{"formula": "α-gallium mononitride", "case": "+3% biaxial strain in the (0001) plane", "xc": "GLLB-SC", "calculated minimum direct energy gap [eV]": 2.706, "measured": "unstrained GaN (wurtzite, P63mc): band gap 3.4 eV (at Γ)"}
{"formula": "ZnSnO3 (zinc tin trioxide)", "sg": "R3c", "case": "+1% biaxial strain in the (0001) plane", "xc": "PBE+D3(BJ)", "energy relative to the unstrained structure [meV per atom]": 2.322, "mean in-plane stress (negative in compression) [GPa]": 3.137}
{"formula": "GaAlP2", "sg": "P3m1", "xc": "DFT (LDA)", "compression modulus [GPa]": 91}
{"formula": "CoCr2O4 (cobalt(II) chromite)", "sg": "F-43m", "case": "-1.5% biaxial strain in the (111) plane", "xc": "rigid-ion Morse (force field)", "mean atomic volume [Å³ per atom]": 10.3, "measured": "unstrained CoCr2O4 (Fd-3m): volume 10.34 Å³/atom (diffraction)"}
{"formula": "Ru2Pt", "sg": "C2/m", "case": "+2.25% shear strain between [001] and [010]", "xc": "DFT-PBE", "density of electronic states g(E) within roughly 0.2 eV on either side of the Fermi level [states/eV per atom]": 0.948}
{"formula": "TiTeO4", "sg": "Cmmm", "xc": "DFT-PBEsol", "mean atomic volume [Å³ per atom]": 12.2}
{"formula": "In2TeSe", "case": "2D sheet, +1% biaxial strain in its plane", "xc": "HSE06@PBE", "remark": "doubtful", "IP [eV]": 5.86}
{"formula": "K4SnS4", "sg": "P-43m", "xc": "DFT (LDA)", "enthalpy of formation [eV/atom]": -1.17}
{"formula": "Sn3GeS8", "case": "sheet, +2% uniaxial strain along a shortest lattice vector", "xc": "DFT-PBE", "IP [eV]": 7.05}
{"formula": "westerveldite (iron monoarsenide)", "case": "-2.4% biaxial strain in the (010) plane", "xc": "DFT (LDA)", "remark": "doubtful", "density of electronic states g(E) within roughly 0.2 eV on either side of the Fermi level [states/eV per atom]": 1.019}
{"formula": "Pb2InSbO6", "sg": "P4/mmm", "case": "on the lattice of Pb2GaSbO6", "xc": "DFT-PBEsol", "average nearest-neighbor distance ⟨dNN⟩ [Å]": 2.094, "average distance from the In site to its 6 nearest neighbors [Å]": 2.021}
{"formula": "Pb4C3Ge", "sg": "Amm2", "case": "-1% uniaxial strain along [001]", "xc": "DFT-PBEsol", "mean atomic volume [Å³ per atom]": 21.5}
{"formula": "HfWO5", "sg": "I4mm", "xc": "DFT-PBEsol", "CBM effective mass [mₑ]": 0.43}
{"formula": "CaHf2O5", "sg": "Cmcm", "case": "-1.5% biaxial strain in the (001) plane", "xc": "DFT (r2SCAN)", "cell length a [Å]": 3.883, "unit cell dimension b [Å]": 10.54, "c-axis lattice parameter [Å]": 11.05, "crystallographic density Dx [g/cm^3]": 7.006, "average nearest-neighbor distance ⟨dNN⟩ [Å]": 2.031, "smallest first-neighbour distance of hafnium [Å]": 1.955}
{"formula": "InNaO", "sg": "P4/mmm", "case": "+1.5% biaxial strain in the (110) plane", "xc": "DFT-PBE", "mean atomic volume [Å³ per atom]": 17.9}
{"formula": "CsMn2F6", "sg": "Fd-3m", "xc": "DFT (r2SCAN)", "magnetic moment [Bohr magnetons per atom]": 1.00}
{"formula": "TaMnB4", "sg": "P63mc", "case": "spins ferromagnetic", "xc": "DFT-PBEsol", "cell length a [Å]": 2.994, "c-axis lattice parameter [Å]": 13.39, "crystallographic density Dx [g/cm^3]": 8.917, "average nearest-neighbor distance ⟨dNN⟩ [Å]": 1.907}
{"formula": "indium monoantimonide-I", "case": "+1% uniaxial strain along [001]", "xc": "PBE+D3(BJ)", "mean atomic volume [Å³ per atom]": 35.1, "measured": "unstrained InSb (F-43m): volume 34.12 Å³/atom (diffraction)"}
{"formula": "Ce2Cl3Br3", "sg": "Pm", "case": "-3.6% uniaxial strain along [010]", "xc": "PET-OMat-S (machine-learned potential)", "energy relative to the unstrained structure [meV per atom]": 2.971, "uniaxial stress (+ tensile, − compressive) [GPa]": -0.893}
{"formula": "Pb2SnSSe2", "sg": "Immm", "case": "+0.75% uniaxial strain along [100]", "xc": "DFT-PBE", "remark": "doubtful: the gap is so narrow that the bands may be crossed or inverted", "calculated minimum direct energy gap [eV]": 0.092}
{"formula": "B2NP", "sg": "P-6m2", "xc": "r²SCAN+D3(BJ)", "hole effective mass (harmonic mean over directions) [mₑ]": 0.114}
{"formula": "YInAl2N4", "sg": "Cm", "case": "on the lattice of YInGa2N4", "xc": "DFT (r2SCAN)", "CBM effective mass [mₑ]": 0.20}
{"formula": "dolomite-type SrB2SnO6", "sg": "R-3", "case": "+1% biaxial strain in the (0001) plane", "xc": "DFT-PBE", "lowest zone-center optical phonon frequency (negative if imaginary) [cm-1]": 114.8, "average high-frequency dielectric constant": 3.224, "static refractive index n(0) averaged over directions": 1.796, "birefringence (ne − no)": -0.164}
{"formula": "spinel cadmium thiochromite", "case": "-1% biaxial strain in the (001) plane", "xc": "DFT (r2SCAN)", "mean atomic volume [Å³ per atom]": 19.3, "measured": "unstrained CdCr2S4 (Fd-3m): volume 19.05 Å³/atom (diffraction)"}